| Compound | Space group | Case | experimental value | Theory | Remark | V/N [A^3/atom] |
|---|---|---|---|---|---|---|
| Al3Se2 | R-3m | - | - | MS1 | - | 19.7 |
| Ta2MoSe4 | C2/m | - | - | r2SCAN meta-GGA | - | 19.3 |
| Hg3SSe2 | P3m1 | +2% axial strain in the [0001] direction | - | Stillinger-Weber (force field) | - | 27.3 |
| Al3NiRu2 | P4/mmm | +0.8% axial strain in the [001] direction | - | MS-B86bl | - | 13.0 |
| Ga5Al2N4As3 | Imm2 | - | - | rev-vdW-DF2 | - | 15.7 |
| Ni3RuY4 | I4/mmm | I4/mmm atomic arrangement with 50% mixed pairs | - | SevenNet-l3i5 (machine-learned potential) | - | 19.7 |
| Cd5SrSe6 | C2/m | - | - | DFT (PBEsol) | - | 23.4 |
| Tl3Pd4 | R-3 | - | - | DFT (PBEsol) | - | 18.2 |
| γ′-AlPt3 | - | (110) biaxial strain, ε = +1.6% | - | SevenNet-0 (machine-learned potential) | - | 15.3 |
| In2ScSiSe2 | C2/c | under an applied pressure of 1 GPa | - | CHGNet 0.3.0 (machine-learned potential) | - | 23.6 |
| V2Mo2STe7 | P3m1 | - | - | rev-vdW-DF2 | - | 24.2 |
| TiMnTe4 | P-3m1 | -1.5% biaxial strain in the (0001) plane | - | rev-vdW-DF2 | - | 25.4 |
| Al6Cu5 | Immm | - | - | r2SCAN+rVV10 | - | 13.5 |
| Ru3Cd2O8 | C2/m | - | - | r2SCAN meta-GGA | doubtful | 12.1 |
| CuZnGa2 | Cmcm | -3% biaxial strain in the (010) plane | - | DFT (PBEsol) | - | 14.7 |
| Sn2MgSe3 | C2/m | Immm ordering | - | DFT (PBEsol) | - | 24.7 |
| rutile GeO2 | P42/mnm | -0.5% uniaxial strain along [100] | unstrained GeO2 (P42/mnm): volume = 9.20 Å³/atom (diffraction) | rigid-ion Morse (force field) | - | 9.4 |
| chalcopyrite zinc tin antimonide | - | - | - | BEEF-vdW | - | 33.5 |
| BaPd2Zn | Pmmn | - | - | r2SCAN meta-GGA | - | 23.5 |
| NaAlSi | P4/nmm | +2% biaxial strain in the (001) plane | unstrained NaAlSi (P4/nmm): volume = 21.03 Å³/atom (diffraction) | vdW-DF-cx | - | 21.5 |
| C9H6AuClN3PS3 | P-1 | under an applied pressure of 4 GPa | C9H6AuClN3PS3 (P-1) at ambient pressure: volume = 14.09 Å³/atom (100 K, diffraction) | r2SCAN+D4 | - | 11.6 |
| InGa6As7 | R3m | -0.8% biaxial strain in the (0001) plane | - | DFT (PBEsol) | - | 23.2 |
| Al2Ga3P4As | R3m | (0001) biaxial strain, ε = +0.5% | - | HSE06 hybrid DFT | - | 21.0 |
| Ga2In3BP6 | P3m1 | - | - | GFN1-xTB (tight binding) | - | 22.6 |